r2SCAN gives a (110) slab of tetragonal Ta4Mn in I4/m (15.3 Å thin film) a density of states within about 0.2 eV of the Fermi level of 0.791 states/eV per atom. PET-OMat-S (machine-learned potential) gives the neutral Mg vacancy (V(Mg)) in monoclinic Mg2LaCo9 in C2/m (vs. pure elements, 36 atoms/cell) a formation energy of 2.53 eV. rVV10 predicts that a 2D slab of trigonal V2CS2 in P-3m1 (2L) has a work function of 5.69 eV. LDA gives the neutral Ta vacancy (V(Ta)) in tetragonal MgTaIr2 in P4/mmm (vs. pure elements, 32 atoms/cell) (remark: doubtful: it includes the strain energy of another functional's geometry) a formation energy of 2.92 eV. r2SCAN-L predicts that vanadium replacing W in tetragonal W4Mo5 in I4/mmm (25% V-doped) has a density of states within about 0.4 eV of the Fermi level of 0.526 states/eV per atom. LDA predicts that the neutral Se vacancy (V(Se)) in tetragonal Ga2SSe2 in I41md (periodic cell with 30 atoms) has a calculated widest gap near the Fermi level of 1.070 eV and a calculated gap between filled and empty levels of 1.070 eV. r2SCAN predicts that orthorhombic Zr2CoGe in Pmc21 has a formation energy of -0.60 eV per atom. SevenNet-l3i5 (machine-learned potential) gives the (101) surface of CoNi4Si10 in I4/m (9.1 Å film) a surface energy of 1.18 J/m². PBEsol predicts that tetragonal Rb2NiCl5 in I4mm has a magnetic moment of 0.12 μB per atom. LDA gives the neutral Mg vacancy (V(Mg)) (next to 10 Mg and 2 Ni) in hexagonal Mg5Ni in P-62m (periodic cell with 36 atoms) a density of states within about 0.4 eV of the Fermi level of 0.461 states/eV per atom. PBEsol+D3 predicts that cubic Mg2SiSe4 in Fd-3m (remark: doubtful: it includes the strain energy of another functional's geometry) has a formation energy of -0.84 eV per atom. AM05 predicts that a (11-20) slab of rhombohedral PdNiCu2 in R-3m (7.8 Å thin film) has a work function of 4.33 eV. PET-OMat-S+D3(BJ) (machine-learned potential) predicts that monoclinic ordered Cs0.625Na0.375Te in Cm (remark: doubtful: the cell and its end members may not have kept one structure) has an energy of mixing from NaTe and CsTe in the Pbam structure of 40.79 meV/atom. r2SCAN+SOC predicts that the (110) surface of Li2UBr6 in C2/m (11.4 Å film) has a magnetic moment of 0.21 μB per atom. r2SCAN+rVV10 predicts that In replacing Mg (In(Mg)) in rhombohedral Mg3Rh3Ge in R-3m (1 out of 12) has a substitution energy of 0.17 eV. AM05 gives the (100) surface of NaAg2Cl3 in I4/mmm (3.9 Å film) an ionization energy of 5.62 eV. revTPSS gives substitutional Zr (Zr(W)) in body-centered cubic tungsten (1 out of 32) a density of states within about 0.4 eV of the Fermi level of 0.448 states/eV per atom. r2SCAN gives a (101) slab of tetragonal Sr4IrAu in P4/mmm (8.5 Å thin film) a surface energy of 0.44 J/m². Experimentally, CuBS2 (I-42d) has an optical gap of 3.61 eV (at an unstated temperature, by diffuse reflectance, on a powder). HSE06 predicts that As replacing Cu (As(Cu)) in chalcopyrite CuBS2 (1 out of 10) has a calculated widest gap near the Fermi level of 1.637 eV and a calculated gap between filled and empty levels of 1.637 eV. r2SCAN+SOC gives a (110) slab of tetragonal ordered Hf0.4Zr0.4Ti0.2N in I4mm (9.0 Å thin film) a density of states within about 0.2 eV of the Fermi level of 0.414 states/eV per atom. PBEsol gives orthorhombic RuRh3Al4 in Pmmm a density of states within about 0.4 eV of the Fermi level of 0.204 states/eV per atom. LDA predicts that NiAs-type SnCu in P63/mmc has a density of states within about 0.4 eV of the Fermi level of 0.347 states/eV per atom. PET-OMat-S (machine-learned potential) predicts that orthorhombic Co6Al5Ge in Cmmm has a formation energy of -0.53 eV per atom. WC gives trigonal SrLaZn2Si2 in P-3m1 a formation energy of -0.56 eV per atom.